{"compound": "Fe3Co3Ni2", "space_group": "Pmmm", "method": "PBEsol", "lattice constant a [angstrom]": 3.441, "lattice parameter b [angstrom]": 3.497, "unit-cell parameter c [angstrom]": 7.090, "mass density [g cm⁻³]": 8.987, "mean nearest-neighbour distance [angstrom]": 2.450, "minimum distance from Fe to its nearest neighbors [angstrom]": 2.444}
{"compound": "LiInO2", "space_group": "P63/mmc", "system": "at 4 GPa", "method": "WC", "enthalpy relative to the P-6m2 phase [meV per atom]": 57.10}
{"compound": "Se3Sn2Te3V", "space_group": "P3m1", "method": "optB88-vdW", "electronic density of states near the Fermi level (within about 0.2 eV) [states/eV per atom]": 0.718, "spin polarization near the Fermi level [%]": 40.97, "largest atomic spin magnetic moment [μB]": 1.562}
{"compound": "Ba2N2O12Si6Sr", "space_group": "P3", "system": "P = 3 GPa", "method": "r2SCAN", "lattice constant a [angstrom]": 7.423, "unit-cell parameter c [angstrom]": 6.244, "mass density [g cm⁻³]": 4.184, "mean nearest-neighbour distance [angstrom]": 1.759, "minimum distance from Si to its nearest neighbors [angstrom]": 1.582, "longest center-to-vertex distance in the Si coordination polyhedron [angstrom]": 1.726}
{"compound": "ordered Sc0.8Al0.2N", "space_group": "C2/m", "system": "under biaxial strain of -1% in the (010) plane", "method": "PET-OMat-S (machine-learned potential)", "strain energy [meV per atom]": 3.195, "mean in-plane stress (negative in compression) [GPa]": -4.719}
{"compound": "tetragonal germanium dioxide", "system": "under biaxial strain of +1% in the (001) plane", "experimental value": "unstrained GeO2 (P42/mnm): volume = 9.22 Å³/atom (diffraction)", "method": "PBEsol", "mean atomic volume [A^3/atom]": 9.6}
{"compound": "ordered In0.5Ga0.5As0.75Sb0.25", "space_group": "Pm", "method": "mBJ", "remark": "doubtful", "direction-averaged hole mass m_h (harmonic mean) [m_0]": 0.367}
{"compound": "ordered CoAs0.5Sb0.5", "space_group": "Cm", "method": "PBEsol", "lattice constant a [angstrom]": 6.302, "lattice parameter b [angstrom]": 10.96, "unit-cell parameter c [angstrom]": 5.102, "mass density [g cm⁻³]": 8.894, "mean nearest-neighbour distance [angstrom]": 2.355, "angle between the a and c axes of the conventional cell [°]": 90.79}
{"compound": "zinc-blende tin carbide", "method": "PBE", "mean atomic volume [A^3/atom]": 16.5}
{"compound": "ordered In0.25Ga0.25Al0.5N", "space_group": "P3m1", "system": "under biaxial strain of +1% in the (11-20) plane", "method": "PBE", "direction-averaged hole mass m_h (harmonic mean) [m_0]": 0.711}
{"compound": "Ag5AuIn2", "space_group": "C222", "system": "uniaxially strained by -0.8% along [010]", "method": "PBEsol", "longest center-to-vertex distance in the Ag coordination polyhedron [angstrom]": 2.941, "average transverse strain [%]": 0.327}
{"compound": "NbS4W", "space_group": "P-6m2", "method": "PBE+D3(BJ)", "mean atomic volume [A^3/atom]": 18.0}
{"compound": "Cd3S2Se2Sn", "space_group": "P3m1", "method": "RPBE", "heat of formation [eV per atom]": -0.57}
{"compound": "L10 FeNi", "space_group": "P4/mmm", "system": "+2% biaxial strain in the (001) plane", "experimental value": "unstrained Fe0.5Ni0.5 (alloy, Fm-3m): saturation moment per atom = 1.56 μB (single crystal, 300 K, disordered, volume magnetization)", "method": "PBEsol", "net magnetization [μ_B/atom]": 1.62}
{"compound": "wurtzite aluminum antimonide", "system": "under biaxial strain of -2% in the (10-10) plane", "experimental value": "unstrained AlSb (F-43m): volume = 28.86 Å³/atom (diffraction)", "method": "PBE", "mean atomic volume [A^3/atom]": 29.4}
{"compound": "rock-salt sodium bromide", "space_group": "Fm-3m", "method": "RPBE", "direction-averaged hole mass m_h (harmonic mean) [m_0]": 1.218}
{"compound": "EuSnNSb", "space_group": "P3m1", "method": "r2SCAN", "average v_F [10⁵ m/s]": 3.849, "largest atomic spin magnetic moment [μB]": 6.544}
{"compound": "Bi5GaSe4Te5", "space_group": "P3m1", "method": "SevenNet-0+D3(BJ) (machine-learned potential)", "mean atomic volume [A^3/atom]": 30.1}
{"compound": "ordered Ga0.75Al0.25As0.5Sb0.5", "space_group": "Pmm2", "method": "PET-OMAD-S (machine-learned potential)", "Voigt–Reuss–Hill shear modulus [GPa]": 32.51, "E_VRH [GPa]": 81.43}
{"compound": "OsSb2", "space_group": "Pnnm", "system": "-1% uniaxial strain along [100]", "method": "PET-OMat-S (machine-learned potential)", "lowest zone-center optical phonon frequency (negative if imaginary) [cm^-1]": 87.80}
{"compound": "Pd2Ni2GeSi3", "space_group": "Pm", "system": "+0.5% biaxial strain in the (001) plane", "method": "PBEsol", "electronic density of states near the Fermi level (within about 0.2 eV) [states/eV per atom]": 0.321, "strain energy [meV per atom]": 0.479, "mean in-plane stress (negative in compression) [GPa]": 1.211}
{"compound": "Pb2ZrHfO6", "space_group": "P4mm", "system": "on the lattice of Pb2ZrTiO6", "method": "LDA", "calculated band gap [eV]": 2.08}
{"compound": "ordered AlTe0.25Se0.25S0.5", "space_group": "P3m1", "system": "lattice parameters set to Ga4TeSeS2 values", "method": "PBE0", "calculated minimum direct band gap [eV]": 2.767}
{"compound": "SnSiSe4", "space_group": "C2", "method": "PBEsol", "m_e* [m_0]": 0.36}